First-principles data

Formula  Space group  Case  Theory  Remark  Energy of formation [eV/atom]  experimental value
Ag2 Ga1 In1 O4  P2/m  periodic 1/1 multilayer  r2SCAN meta-GGA  -  -1.3  -
Rh3 Sb1  Pm-3m  -  SevenNet-0 (machine-learned potential)  -  -0.3  -
half-Heusler TmPdSb  -  -  MACE-MPA-0 (machine-learned potential)  -  -1.1  -
post-perovskite sodium zinc fluoride  Cmcm  -  DFT (PBEsol)  -  -2.5  NaZnF3 (Pnma): formation enthalpy -1344 kJ/mol (powder, 298 K, solution calorimetry in nitric acid)
Fe2 Mo1 Ta4 W1  P4/mmm  periodic 1/1 multilayer  r2SCAN meta-GGA  doubtful  -0.1  -
Li1 Na1 Nb1 Se6 Ta1  Cm  periodic 1/1 multilayer  AM05  doubtful: it includes the strain energy of another functional's geometry  -0.6  -
Mg1 O6 Si2 Sn1  -  freestanding sheet  r2SCAN meta-GGA  doubtful: it includes the strain energy of another functional's geometry  -2.5  -
L11 PtAg  R-3m  -  vdW-DF3-opt1  -  0.0  -
Au1 Ni8 Sc2 Zn1  P-4m2  periodic 2/2 multilayer  SevenNet-0 (machine-learned potential)  -  -0.4  -
Co1 Ni3 S2 Se2  Cmm2  periodic 1/1 multilayer  PET-OMat-S (machine-learned potential)  -  -0.3  -
BeHgSiGeAs4  I-4  3 + 3 superlattice  HSE06 hybrid DFT  -  -0.1  -
Br3 Cs2 I3 Mo1  P-3m1  periodic 2/2 multilayer  MS-PBEl  doubtful: it includes the strain energy of another functional's geometry  -1.0  -
Au1 Si1 Sr1  P-6m2  -  MS-PBEl  doubtful: it includes the strain energy of another functional's geometry  -0.6  -
CsCl-type VFe  -  -  RPA@PBEsol  doubtful: it includes the strain energy of another functional's geometry  0.0  -
L12 SnNi3  Pm-3m  -  WC  doubtful: it includes the strain energy of another functional's geometry  -0.2  SnNi3 (MgCd3 type, P63/mmc): formation enthalpy -24.6 kcal/mol (298 K)
Al1 Bi2 Ga1 Sn1  P4/nmm  periodic 1/1 multilayer  r2SCAN meta-GGA  doubtful: this method may have relaxed the cell to another structure than the given one  0.2  -
Al1 Ga1 Te2  P4/mmm  periodic 1/1 multilayer  HSE06 hybrid DFT  doubtful: it includes the strain energy of another functional's geometry  -0.3  -
Ba1 Cu2 Si4 Sr1  C2/m  periodic 2/2 multilayer  DFT (PBEsol)  -  -0.4  -
Hf1 Ru1 Sc1  Pmma  periodic 2/2 multilayer  r2SCAN meta-GGA  -  -0.5  -
Cd4 S2 Se1 Te1  I-4  -  SevenNet-0 (machine-learned potential)  -  -0.6  -
Al2 Pd1 Pt1 Y4  Pmm2  periodic 1/1 multilayer  DFT (PBEsol)  -  -0.7  -
2H-niobium disulfide  -  -  rSCAN  doubtful: it includes the strain energy of another functional's geometry  -1.2  NbS2 (phase not stated): formation enthalpy -356 kJ/mol, or -1.23 eV/atom (298.15 K)
C2 In1 Lu6 Pb1  P4/mmm  periodic 1/1 multilayer  r2SCAN meta-GGA  -  -0.7  -
In1 N2 Sc1  Cmmm  periodic 1/1 multilayer  DFT-LDA  -  -1.0  -
PdCuTe2Se2  P2/m  3 + 3 superlattice  SevenNet-0 (machine-learned potential)  -  -0.2  -
Hf2TeSe  Pmc21  -  MS-PBEl  doubtful: it includes the strain energy of another functional's geometry  -0.8  -
Y2SnGe  Amm2  1 + 1 superlattice  DFT (PBEsol)  -  -0.9  -
F2 Mg1 P2 Sr2 Zn1  P21/m  periodic 2/2 multilayer  PET-MAD-S 1.6+D3(BJ) (machine-learned potential)  -  -2.3  -
Cl1 H2 I3 Lu2  P3m1  -  MACE-MPA-0+D3(BJ) (machine-learned potential)  -  -1.6  -
Ce1 O4 Sn1  P4/nmm  periodic 2/2 multilayer  HSE06 hybrid DFT  -  -2.5  -
Ba3 Ca3 S5  C2/m  periodic 2/2 multilayer  r2SCAN meta-GGA  -  -2.1  -
Al1 Co2 Si2  P-3m1  -  SevenNet-l3i5 (machine-learned potential)  -  -0.6  -